compound & space group & system & method & result & lab value \\
\hline
tetragonal YOF & P4/nmm & - & evGW0 from r2SCAN & minimum direct band gap (evGW0) 7.87 eV & YOF (R-3m): band gap 7.2 eV (powder) \\
Ti2HfBiO8 & P-42m & gap: G0W0 & G₀W₀@r2SCAN & minimum vertical gap from one-shot GW before the excitonic correction 1.56 eV & - \\
MnPo7O16 & C2 & - & DFT-r2SCAN & bulk modulus B 56 GPa & - \\
AlGaCs4Sb4 & Pnma & (210) face & DFT-r2SCAN & ionization potential (IP) 3.26 eV & - \\
NbLi4O4 & I4/m & - & DFT-r2SCAN & bulk modulus B 81 GPa & - \\
Mo2NbLa2TlO12 & P-1 & - & G0W0 with spin-orbit coupling & calculated bandgap 4.96 eV & - \\
Mo6HgS8 & R-3 & - & DFT-r2SCAN & bulk modulus B 70 GPa & - \\
gallium(III) phosphide (GaP) & P63mc & - & DFT-r2SCAN & rigidity modulus 58 GPa; tensile modulus 142 GPa & GaP (F-43m): Young's modulus 139 GPa (polycrystal, 298 K); GaP (zincblende, F-43m): shear modulus 58 GPa (isotropic polycrystal average) \\